Simulation summary

Q: What does r²SCAN give for LiCaSb (No. 216)?
A: The calculated VBM–CBM gap is 1.89 eV.

Task: estimate the HSE result for strontianite (SrCO3) (Pnma).
Answer: calculated VBM–CBM gap 6.44 eV

Q: What does HSE give for high-temperature hexagonal barium aluminate?
A: The calculated VBM–CBM gap is 5.61 eV.
Measurements on BaAl2O4 (P63) find an optical gap of 6.5 eV (roughly, at 10 K, by ultraviolet excitation spectroscopy, on a powder).

Task: estimate the HSE result for Be2SiO4 (R-3).
Answer: calculated VBM–CBM gap 7.92 eV
Measurements on Be2SiO4 (R-3) find a band gap of 8.5 eV (single crystal, 300 K, estimate from VUV reflection and luminescence excitation spectra).

Task: estimate the r²SCAN result for Li$_2$AgP (No. 194).
Answer: calculated VBM–CBM gap 0.00 eV

Q: What does HSE give for double perovskite Ba$_2$CaTeO$_6$?
A: The calculated VBM–CBM gap is 5.22 eV.

Q: What does r²SCAN give for CaGe2O5 (P-1)?
A: The calculated VBM–CBM gap is 3.47 eV.

Task: estimate the HSE result for Li$_5$Cu$_2$Fe$_5$O$_{12}$ (No. 5).
Answer: calculated VBM–CBM gap 2.79 eV